Calculated properties

formula & space group & system & method & remark & maximum zone-center phonon frequency (no LO-TO splitting) [cm⁻¹] & measured \\
\hline
LiRuF$_6$ & R$\bar{3}$, #148 & - & r2SCAN & without LO-TO splitting & 663 & - \\
RbNa$_2$Sc$_3$S$_6$ & Cm, #8 & - & HSE06 & without LO-TO splitting & 354 & - \\
Ba$_3$Sr$_3$As$_2$PBr$_3$ & Cm, #8 & under biaxial strain of +3.6% in the (010) plane, other dimensions fixed & r2SCAN & without LO-TO splitting & 208 & - \\
Cr$_3$N & P6$_3$22, #182 & (0001) biaxial strain, ε = -1.5% & PET-OMat-S (machine-learned potential) & without LO-TO splitting & 666 & - \\
ZnAs$_2$ & Pna2$_1$, #33 & - & PET-MAD-S 1.6 (machine-learned potential) & without LO-TO splitting & 260 & - \\
CaPtAsN & P4/nmm, #129 & - & PBEsol & without LO-TO splitting & 793 & - \\
ZrWB$_4$ & Immm, #71 & - & PET-OMat-S (machine-learned potential) & without LO-TO splitting & 807 & - \\
In$_3$AlP$_3$Sb & R3m, #160 & same cell size and shape as In$_3$AlAs$_3$Sb & PBEsol & without LO-TO splitting & 308 & - \\
In4PAs2Sb & P-4m2 & - & HSE06 & without LO-TO splitting & 299 & - \\
Ca2Zn3SSe4 & R3m & - & PBEsol & without LO-TO splitting & 319 & - \\
FePdCu$_2$ & P4mm, #99 & - & EAM (force field) & without LO-TO splitting & 262 & - \\
CMo2 & P-3m1 & -0.75% biaxial strain in the (10-10) plane & HSE06 & without LO-TO splitting & 645 & - \\
Ga$_4$Sb$_3$P & P$\bar{4}$3m, #215 & -4.5% [111] uniaxial strain & r2SCAN & without LO-TO splitting & 337 & - \\
T′-La$_2$CuO$_4$ & I4/mmm, #139 & - & r2SCAN & without LO-TO splitting & 493 & La2CuO4 (Cmce): highest zone-centre phonon 684 cm⁻¹ (10 K, infrared reflectance with Kramers-Kronig analysis) \\
SrCa2SSe2 & Immm & -1.2% biaxial strain in the (001) plane & PBEsol & without LO-TO splitting & 239 & - \\
CaMgSi & P4/nmm, #129 & - & LDA & without LO-TO splitting & 319 & - \\
zinc-blende GaAs & F-43m & +2.25% shear strain between [001] and [110] & PET-OMAD-S (machine-learned potential) & without LO-TO splitting & 259 & unstrained GaAs (F-43m): highest zone-centre phonon 267.5 cm⁻¹ (zone-centre TO phonon) \\
manganese carbide (MnC4) & Pnnm & constrained to the MnB4 lattice & PBEsol & without LO-TO splitting & 1451 & - \\
ZnS & R3m & on the lattice of ZnSe & PBEsol & without LO-TO splitting & 279 & unstrained ZnS (F-43m): highest zone-centre phonon 277 cm⁻¹ (Raman scattering at room temperature) \\
δ-AuSn & P63/mmc & - & HSE06 & without LO-TO splitting & 158 & - \\
LiNbS$_3$ & Amm2, #38 & - & PET-OMAD-S (machine-learned potential) & without LO-TO splitting & 444 & - \\
LuZnAsO & R$\bar{3}$m, #166 & - & PBEsol & without LO-TO splitting & 477 & - \\
Hf2NbAs & P4/mmm & - & HSE06 & without LO-TO splitting & 214 & - \\
TaCo$_2$In & Fm$\bar{3}$m, #225 & same cell size and shape as TaRu$_2$In & PBEsol & without LO-TO splitting & 173 & - \\